{"compound": "eta-Hf3N2", "space_group": "R-3m", "method": "r2SCAN", "lattice parameter a [Å]": 3.209, "c [Å]": 23.31, "density [g cm⁻³]": 13.50, "mean nearest-neighbour (NN) spacing [Å]": 2.268, "minimum first-shell coordination distance d_min of N [Å]": 2.248, "distance from nitrogen to the furthest atom in its first coordination sphere [Å]": 2.299, "measured": "a = 3.206, c = 23.26 Å (ε, X-ray powder diffraction)"}
{"compound": "TaNbP2", "space_group": "Imm2", "system": "+3% biaxial strain in the (100) plane", "method": "PBEsol", "lattice parameter a [Å]": 3.227, "b-axis lattice constant [Å]": 3.420, "c [Å]": 11.63, "density [g cm⁻³]": 8.685, "mean nearest-neighbour (NN) spacing [Å]": 2.541, "minimum first-shell coordination distance d_min of P [Å]": 2.537}
{"compound": "ordered Sr₀.₅Ca₁.₅FeO₃", "space_group": "Cm", "method": "PBE+U", "lattice parameter a [Å]": 13.11, "b-axis lattice constant [Å]": 3.871, "c [Å]": 6.821, "lattice angle β of the conventional cell [degrees]": 104.3}
{"compound": "ordered GeS₀.₅Se₀.₅", "space_group": "P2₁/m", "system": "-1.6% [100] uniaxial strain", "method": "rev-vdW-DF2", "lattice parameter a [Å]": 4.286, "b-axis lattice constant [Å]": 3.814, "c [Å]": 10.78, "density [g cm⁻³]": 4.831, "mean nearest-neighbour (NN) spacing [Å]": 2.497, "minimum first-shell coordination distance d_min of S [Å]": 2.447}
{"compound": "cubic Cs3Sb", "space_group": "Fm-3m", "method": "r2SCAN", "lattice parameter a [Å]": 9.220, "density [g cm⁻³]": 4.411, "mean nearest-neighbour (NN) spacing [Å]": 3.992, "measured": "a = 9.128 Å (powder), density 4.4 g/cm³ (cubic)"}
{"compound": "TiSi", "space_group": "Cmmm", "system": "at 5 GPa", "method": "PBEsol", "lattice parameter a [Å]": 3.598, "b-axis lattice constant [Å]": 4.032, "c [Å]": 3.761, "density [g cm⁻³]": 4.623, "mean nearest-neighbour (NN) spacing [Å]": 2.602, "minimum first-shell coordination distance d_min of Si [Å]": 2.602, "measured": "TiSi (Pnma) at ambient pressure: density 4.21 g/cm³ (X-ray)"}
{"compound": "Li₂SbNbO₆", "space_group": "R3̄", "system": "+0.75% [0001] uniaxial strain", "method": "PBEsol", "lattice parameter a [Å]": 5.138, "c [Å]": 13.83, "density [g cm⁻³]": 5.113, "mean nearest-neighbour (NN) spacing [Å]": 1.973, "minimum first-shell coordination distance d_min of Li [Å]": 1.970, "distance from lithium to the furthest atom in its first coordination sphere [Å]": 1.970}
{"compound": "ordered In₀.₂₅Ga₀.₇₅Te", "space_group": "P3m1", "method": "PBE+D3(BJ)", "lattice parameter a [Å]": 4.133, "c [Å]": 16.78, "density [g cm⁻³]": 5.580, "mean nearest-neighbour (NN) spacing [Å]": 2.627, "minimum first-shell coordination distance d_min of Te [Å]": 2.696, "distance from tellurium to the furthest atom in its first coordination sphere [Å]": 2.812}
{"compound": "ordered Mg₀.₂Cd₀.₈Se", "space_group": "I4̄m2", "method": "PBEsol", "lattice parameter a [Å]": 4.294, "c [Å]": 30.16, "density [g cm⁻³]": 5.189, "mean nearest-neighbour (NN) spacing [Å]": 2.617, "minimum first-shell coordination distance d_min of Cd [Å]": 2.635, "distance from cadmium to the furthest atom in its first coordination sphere [Å]": 2.639}
{"compound": "WMoS3Se", "space_group": "P3m1", "method": "rVV10", "lattice parameter a [Å]": 3.248, "c [Å]": 25.27, "density [g cm⁻³]": 6.545, "mean nearest-neighbour (NN) spacing [Å]": 2.462}
{"compound": "FeCo₂NiB₄", "space_group": "Amm2", "method": "PBEsol", "lattice parameter a [Å]": 6.032, "b-axis lattice constant [Å]": 2.828, "c [Å]": 7.188, "density [g cm⁻³]": 7.466, "mean nearest-neighbour (NN) spacing [Å]": 1.946, "minimum first-shell coordination distance d_min of Fe [Å]": 2.056}
{"compound": "Nb₃WO₈", "space_group": "Cmmm", "system": "biaxially strained by +1.5% in the (100) plane", "method": "r2SCAN", "lattice parameter a [Å]": 6.952, "b-axis lattice constant [Å]": 7.131, "c [Å]": 5.777, "density [g cm⁻³]": 6.848, "mean nearest-neighbour (NN) spacing [Å]": 2.011, "minimum first-shell coordination distance d_min of O [Å]": 1.918}